First-principles data

Compound & Space group & System & Method & Remark & Result & expt. \\
\hline
Nb$_{13}$In$_3$ & #202 & (211) face & DFT-r2SCAN & - & work function 3.98 eV & - \\
Ag2GeS3 & Cmc21 & - & DFT-HSE06 & - & calculated least direct gap 1.86 eV; density 4.69 g/cm³; energy above competing phases -8 meV/atom & smallest direct gap 2.13 eV (powder, UV-vis diffuse reflectance), density 4.828 g/cm³ (orthorhombic, calculated from lattice parameters, X-ray) \\
BaW$_2$O$_4$(PO$_4$)$_2$ & #14 & temperature: 300, mass of: W, mass: 96.0 & Boltzmann equation in r²SCAN, with W's mass set to 96 & - & share of the lattice thermal conductivity that is tunnelling between modes at 300 K by the Boltzmann equation in r2SCAN, with one element's mass changed 10.93 %; share of the heat-carrying phonons' scattering that is by four-phonon collisions at 300 K by the Boltzmann equation in r2SCAN, with one element's mass changed 11.7 %; free path beyond which half of the heat is carried at 300 K by the Boltzmann equation in r2SCAN, with one element's mass changed 17.6 nm; lattice thermal conductivity along a at 300 K by the Boltzmann equation in r2SCAN, with one element's mass changed 3.83 W/(m K); lattice thermal conductivity along b at 300 K by the Boltzmann equation in r2SCAN, with one element's mass changed 2.09 W/(m K); lattice thermal conductivity along c at 300 K by the Boltzmann equation in r2SCAN, with one element's mass changed 2.14 W/(m K) & - \\
NdCo2Ge2 & #139 & wavelength: 633, thickness: 10 & PBEsol, for the best-conducting or the mean polarisation & above a zero of ε1 at 1.61 eV that is too damped to count & energy of the lowest plasmon for the best-conducting or the mean polarisation 16.38 eV & - \\
AgAlS$_2$ & #156 & wavelength: 193, thickness: 2000, diameter: 50, bias: 3, gap: HSE06, bands: hse06 & HSE06, with r²SCAN's spin-orbit correction & - & calculated band gap in the photodiode 2.84 eV & - \\
CaV4O6 & Cmcm & - & DFT-r2SCAN & - & largest atomic moment 1.71 μB; magnetisation 0.00 T; lead of parallel spins over the best other order -180 meV per magnetic atom & - \\
chalcopyrite MgSnP$_2$ & - & - & DFT-HSE06 & - & lattice thermal conductivity in its best direction at 300 K by the Boltzmann equation in HSE06 22.43 W/(m K) & - \\
HgIn$_2$Se$_3$ & #12 & - & r²SCAN+rVV10 & - & density 5.91 g/cm³; energy above competing phases 56 meV/atom; cohesive energy 2.86 eV/atom & - \\